Task: estimate the DFT-PBEsol result for CoGe (space group Pnma, No. 62) (-1% biaxial strain parallel to (010)).
Answer: volume 13 Å³/atom

Q: What does SCAN give for Mo2IrSi3 (space group P4/mmm) (+3% biaxial strain in the (110) plane)?
A: The volume is 14 Å³/atom.

Q: What does DFT-PBEsol give for Ga6AlBi7 (space group R3m, No. 160)?
A: The volume is 32 Å³/atom.

Q: What does PET-MAD-S 1.6 (machine-learned potential) give for MgZn3O4 (space group Cmmm) (-2.4% uniaxial strain along [100])?
A: The volume is 10 Å³/atom.

Task: estimate the DFT-r2SCAN result for Ga3As2Sb (space group Cm, No. 8).
Answer: volume 25 Å³/atom

Task: estimate the GFN1-xTB (tight binding) result for ordered Ge0.5Si0.5C (space group P-4m2, No. 115) (under 2 GPa pressure).
Answer: volume 12 Å³/atom

Task: estimate the DFT-PBEsol result for BeCdSe2 (space group Pmc21, No. 26).
Answer: volume 22 Å³/atom

Q: What does DFT-HSE06 give for BN (space group F-43m)?
A: The volume is 6 Å³/atom.
Experimentally, BN (F-43m) has a volume of 5.91 Å³/atom (diffraction).

Q: What does DFT-r2SCAN give for Li2AgAsS4 (space group I-42m) (+1.5% biaxial strain in the (100) plane)?
A: The volume is 21 Å³/atom.

Q: What does DFT-r2SCAN give for MnPd2In (space group Fm-3m, No. 225)?
A: The volume is 16 Å³/atom.

Q: What does HSEsol give for Ti2CuGe (space group P4/mmm, No. 123)?
A: The volume is 14 Å³/atom.

Task: estimate the DFT (LDA) result for HgTe (space group P42/mnm, No. 136).
Answer: volume 36 Å³/atom
As measured, HgTe (F-43m) has a volume of 33.85 Å³/atom (diffraction).

Task: estimate the MACE-MPA-0 (machine-learned potential) result for LaY2O4I (space group P4/mmm, No. 123).
Answer: volume 19 Å³/atom

Q: What does DFT-r2SCAN give for Ta2CuAs4 (space group P-4m2, No. 115)?
A: The volume is 17 Å³/atom.

Task: estimate the mBEEF result for ordered MgTe0.25Se0.75 (space group Pm-3m, No. 221) (-1% biaxial strain parallel to (111)).
Answer: volume 21 Å³/atom

Q: What does r²SCAN+rVV10 give for ordered Ti0.5Hf0.5S0.5Se1.5 (space group P3m1, No. 156)?
A: The volume is 23 Å³/atom.

Q: What does vdW-DF3-opt2 give for NaYRuH6 (space group F-43m, No. 216) (-0.8% biaxial strain parallel to (111))?
A: The volume is 9 Å³/atom.

Q: What does MACE-MPA-0+D3(BJ) (machine-learned potential) give for C2ZnN2S2 (space group P21/c)?
A: The volume is 18 Å³/atom.

Q: What does DFT-r2SCAN give for BaNiF6 (space group R-3m, No. 166) (ε_[1-100] = +2%, uniaxial)?
A: The volume is 14 Å³/atom.

Q: What does DFT-r2SCAN give for Hf2MoAl3 (space group R-3m)?
A: The volume is 17 Å³/atom.

Task: estimate the N12 result for RhAsTe (space group Pca21, No. 29).
Answer: volume 19 Å³/atom

Q: What does DFT-PBEsol give for CaRhAl4Si2 (space group P4/mmm, No. 123)?
A: The volume is 18 Å³/atom.

Task: estimate the PET-OMat-S (machine-learned potential) result for Cs2Au2Se3S (space group Amm2).
Answer: volume 33 Å³/atom

Task: estimate the DFT-r2SCAN result for Ba2SrCaBi2Br2 (space group R3m).
Answer: volume 41 Å³/atom

Task: estimate the DFT-HSE06 result for Au (space group Fm-3m, No. 225) (-3% biaxial strain parallel to (111)).
Answer: volume 17 Å³/atom
As measured, unstrained Au (Fm-3m) has a volume of 16.96 Å³/atom (diffraction).

Q: What does DFT-r2SCAN give for NbRhZn (space group I4mm, No. 107)?
A: The volume is 15 Å³/atom.

Q: What does DFT-HSE06 give for Zn7Se2S4Te (space group Cm)?
A: The volume is 22 Å³/atom.

Q: What does r²SCAN+D3(BJ) give for ZnV2O6 (space group Amm2, No. 38) (under 8 GPa pressure)?
A: The volume is 13 Å³/atom.
When ZnV2O6 (C2) at ambient pressure is measured, the volume is 11.07 Å³/atom (diffraction).

Q: What does DFT-PBEsol give for Ta10CoRh (space group I4/mmm)?
A: The volume is 17 Å³/atom.

Q: What does DFT-r2SCAN give for La2InTe (space group P4/mmm, No. 123)?
A: The volume is 35 Å³/atom.

Q: What does r²SCAN+D3(BJ)-ATM+SOC give for Zr2MoAu (space group Fm-3m, No. 225) (+2% biaxial strain parallel to (001))?
A: The volume is 19 Å³/atom.

Task: estimate the SevenNet-l3i5 (machine-learned potential) result for HfZr3CN3 (space group P3m1).
Answer: volume 12 Å³/atom